ordered Sc0.5Al0.5N in P4/mmm, tetragonal | rSCAN | volume 10 A^3/atom
Nb1 S4 Sn1 in Cmmm, orthorhombic | MACE-MPA-0 (machine-learned potential) | volume 22 A^3/atom
ordered Ge0.375Si0.625 in Cm, monoclinic | Tersoff (force field) | volume 21 A^3/atom
Ba1 O6 Pb1 Zr2 in P4/mmm, tetragonal | MACE-MPA-0 (machine-learned potential) | volume 15 A^3/atom
ordered Ge0.5Si0.5O2 in P2, monoclinic | PET-OMAD-S (machine-learned potential) | volume 13 A^3/atom
rock-salt NaBr in Fm-3m, +1.5% biaxial strain in the (111) plane | PBE | volume 28 A^3/atom [experiment: unstrained NaBr (Fm-3m): volume = 26.65 Å³/atom (305 K, diffraction)]
S4 Ta3 in C2/m, monoclinic | PBE | volume 18 A^3/atom
As3 Sn4 in R-3m, rhombohedral | PET-OMat-S (machine-learned potential) | volume 26 A^3/atom [experiment: volume = 24.76 Å³/atom (diffraction)]
Nb2O5 in Cmmm, +1.6% uniaxial strain along [100] | PBEsol | volume 14 A^3/atom [experiment: unstrained Nb2O5 (C2/c): volume = 11.91 Å³/atom (diffraction)]
Al1 As3 Ga2 in Cc, monoclinic | PBEsol | volume 23 A^3/atom
Mg2 O7 Zn5 in Cm, monoclinic, +2.4% biaxial strain in the (001) plane | PBEsol | volume 12 A^3/atom
Cd1 Pb1 Se1 Te1 in R3m, rhombohedral, at 4 GPa | PET-OMat-S (machine-learned potential) | volume 27 A^3/atom